formula; symmetry; case; functional; remark; result; experiment
ScInAl2O6; R3; +2% biaxial strain in the (11-20) plane; DFT (PBE); -; calculated minimum direct band gap 3.562 eV; -
Ge5Si3; P3m1, #156; uniaxial [11-20] strain of +0.5%; DFT (PBE); -; "lattice parameter a 3.989 Å; length of lattice vector c 13.07 Å; crystal density 4.113 g/cc; mean nearest-neighbour (NN) spacing 2.424 Å; shortest center-to-vertex distance in the Si coordination polyhedron 2.359 Å; maximum distance from Si to its first-shell neighbors 2.451 Å"; -
β-iron monoboride; -; -; DFT (PBE); -; V/N 8.0 Å3/atom; volume 8.23 Å³/atom (300 K, diffraction)
titanium vanadium molybdenum nitride (Ti2VMoN4); Cm, #8; biaxial ε∥ = +1.2%, (010) plane; PET-MAD-S 1.6 (machine-learned potential); -; V/N 9.6 Å3/atom; -
8H-silicon carbide; -; uniaxial [0001] strain of -4.5%; GFN1-xTB (tight binding); -; CBM effective mass 0.54 m₀; unstrained SiC (α, wurtzite, P63mc): electron mass 0.6 m_e
body-centered cubic gold; -; -; r2SCAN meta-GGA; -; V/N 17.9 Å3/atom; Au (Fm-3m): volume 16.88 Å³/atom (293 K, diffraction)
Ga2SeTe; P-6m2, #187; +2.4% biaxial strain parallel to (0001), zero out-of-plane strain; DFT-LDA; without LO-TO splitting; ω_max(Γ) 290 cm⁻¹; -
barium zirconium titanium oxide (Ba3ZrTi2O9); Cmm2, #35; -; DFT (PBEsol); -; CBM effective mass 0.62 m₀; -
niobium zirconium molybdenum oxide (Nb2ZrMoO8); Pmm2, #25; uniaxial [010] strain of -1.5%; MACE-MPA-0 (machine-learned potential); -; "E_strain 1.315 meV per atom; σ (uniaxial, tension positive) -2.521 GPa"; -
iridium platinum nickel silicide (Ir2PtNiSi4); Pm, #6; biaxial ε∥ = -3%, (001) plane; DFT (PBEsol); -; "maximum distance from Si to its first-shell neighbors 2.702 Å; ε⊥ (normal to the (001) plane) 2.878 %"; -
scandium yttrium aluminum oxide (Sc2YAlO6); R3, #146; -; MACE-MPA-0 (machine-learned potential); -; V/N 11.6 Å3/atom; -
GeSb2Se4; -; sheet; revPBE; doubtful; valence band maximum below the vacuum level 5.60 eV; -
hafnium tantalum molybdenum carbide (HfTa2MoC4); R3m, #160; uniaxial [1-100] strain of -3%; DFT (PBEsol); -; calculated bandgap energy 0.00 eV; -
silver silicide (AgSi3); P63/mmc, #194; -; DFT (PBEsol); -; "crystal density 5.098 g/cc; mean nearest-neighbour (NN) spacing 2.711 Å; lattice parameter a 5.578 Å; length of lattice vector c 4.644 Å; average Si-site bond length (12 nearest neighbors) 2.802 Å"; -
molybdenum chromium nitride (Mo3CrN4); P2/m, #10; -; DFT (PBE); -; "crystal density 8.526 g/cc; mean nearest-neighbour (NN) spacing 2.118 Å; lattice parameter a 4.899 Å; b-axis lattice constant 2.830 Å; length of lattice vector c 5.561 Å; angle β between the conventional lattice vectors a and c 90.03 °"; -
indium gallium antimonide (In3GaSb4); Pm, #6; -; MACE-MPA-0+D3(BJ) (machine-learned potential); -; K0 47 GPa; -